DFT results

- GeSiO4 (Cmmm), +3% biaxial strain in the (001) plane: r2SCAN static permittivity 16
- bismuth antimonate (Cmmm, No. 65), +2.4% uniaxial strain along [001]: PBE static permittivity 25; vs experiment: unstrained BiSbO4 (C2/c): static permittivity = 20.1 (powder, dielectric measurement at 1 MHz)
- ZrSi2N4 (R3m), +3.6% biaxial strain in the (0001) plane: PBEsol static permittivity 26
- 4H-silicon carbide (P6₃mc, No. 186), +0.8% uniaxial strain along [1-100]: PBEsol static permittivity 11; vs experiment: unstrained SiC (4H, P63mc): static permittivity = 9.7 (300 K)